r2SCAN meta-GGA run on UW2Si2C (space group P4/mmm) finished: density = 12.02 g/cm³, energy above the convex hull of competing phases = 25 meV per atom, cohesive energy of the solid = 6.70 eV atom⁻¹, DOS at EF = 0.59 per eV per atom
DFT (PBE) run on ZrS (space group P4/nmm, no. 129) finished: density = 5.69 g/cm³, energy above the convex hull of competing phases = 183 meV per atom, cohesive energy of the solid = 6.11 eV atom⁻¹, DOS at EF = 0.72 per eV per atom
HSE06 with PBE spin-orbit shift and PBE potential alignment run on Ge7Sn on Ge (ε = +0.7%) (remark: positive if it keeps its carrier in the second material) finished: valence-band discontinuity ΔEV = -0.158 eV, conduction band offset (CBO) = -0.272 eV
r2SCAN meta-GGA run on Li2Zn2(CO3)3 (space group C2, no. 5) finished: net magnetization = 0.00 μB/atom
Our DFT code (PBEsol) run on HfO2: the (−111) surface of monoclinic HfO2 with 4 H added and 1 O removed, structure a0c8d3 finished: total energy change from the initial state = -0.53 eV
r2SCAN+rVV10 run on Sr3Ir4Sn4 (space group I-43m, no. 217) finished: net magnetization = 0.00 μB/atom
VASP (mBJ) run on 4 µm of 2H-C, doped to 1e16 cm⁻³ (remark: an upper limit) finished: log10 tunneling leakage at breakdown = -20 A/cm²
a hybrid's calculation of manganese's light (HSE06 ΔSCF on r2SCAN+U's structure, scaled to measurement) run on BaZnBr4 (space group I41/a, no. 88) finished: Mn²⁺ emission energy = 2.27 eV
r2SCAN meta-GGA run on ScRhGe(101) slab (space group Pnma, no. 62) finished: γ_surf = 1.48 J m-2
r2SCAN+rVV10 run on GaAlAsP (space group P3m1, no. 156) finished: volume per atom = 21.4 A^3/atom
r2SCAN+rVV10 run on PbHf3Si4O16 (space group P-4m2, no. 115) finished: net magnetization = 0.00 μB/atom
r2SCAN meta-GGA run on Sr2ScTaO6 (space group P21/c) finished: heat of formation = -3.50 eV atom⁻¹
DFT (PBE) run on Zr2Ir(101) slab (space group I4/mcm, no. 140) finished: vacuum work function = 3.74 eV
HSE (33% exact exchange) defect energies in mass action run on Na-doped SnSe (10^20.2 cm⁻³) grown at 700 °C with an anion share of 0.6 finished: common logarithm of the number of holes per cubic centimeter = 20.18, solid solubility as log10(atoms/cm³) = 20.08, dopant chemical potential relative to saturation = 0.0531 eV
r2SCAN meta-GGA run on ErAl2Ge2 (space group P-3m1, no. 164) (remark: 4f moments left out) finished: net magnetization = 0.00 μB/atom
VASP (PBEsol with hybrid band edges) run on Al-doped 4H-SiC (10^20.3 cm⁻³) grown at 2200 °C with an anion share of 0.8 finished: common logarithm of the number of holes per cubic centimeter = 17.85, solid solubility as log10(atoms/cm³) = 20.33, dopant chemical potential relative to saturation = -0.0212 eV
r2SCAN+rVV10 run on Cd2Al3 (space group P-3m1, no. 164) finished: volume per atom = 18.4 A^3/atom
Our DFT code (r2SCAN) run on MoS2, doped with 10^19 cm⁻³ Nb, grown at 475 °C with anion share 0.1 (remark: in holes, at the solubility limit) finished: base-10 logarithm of the doping limit per cm³ = 19.19
r2SCAN+rVV10 run on alpha-MgCl2 finished: theoretical band gap Eg = 6.35 eV; vs experiment: band gap 9.2 eV
DFT (PBE) run on LaScRu4 (space group P-3m1, no. 164) finished: net magnetization = 0.00 μB/atom
r2SCAN meta-GGA run on GdCo2Ni2B (space group Cmm2) (remark: the magnetic order is undecided) finished: net magnetization = 0.83 μB/atom
Our DFT code (LDA) run on H in vacancy-containing Pd (c_vac = 8 ppm) subjected to +1.2 GPa at 135 °C (remark: positive pressure is hydrostatic tension) finished: migration barrier = 0.313 eV, trap binding energy Eb = 0.197 eV, log10 of the apparent solubility (Sieverts' constant) in mol/m³/Pa^0.5 = 5.19, log10 permeability (mol/m/s/Pa^0.5) = -5.142
VASP (PBEsol) run on indium-doped 4H-SiC with a doping concentration of 10^16.2 cm⁻³, annealed at 1250 °C after growth at 1400 °C, an anion share of 0.9 and a hydrogen pressure of 10^−4 bar (remark: hydrogen from H2 or its compound with the anion, whichever gives it the lower chemical potential) finished: common logarithm of the number of holes per cubic centimeter = 15.45, log₁₀ of the charge carried by compensating defects in e per cm³ = 12.46, solid solubility as log10(atoms/cm³) = 12.29, dopant chemical potential relative to saturation = 1.30 eV
r2SCAN+rVV10 run on Tl(BF4)F2 (space group Pnma) finished: heat of formation = -2.53 eV atom⁻¹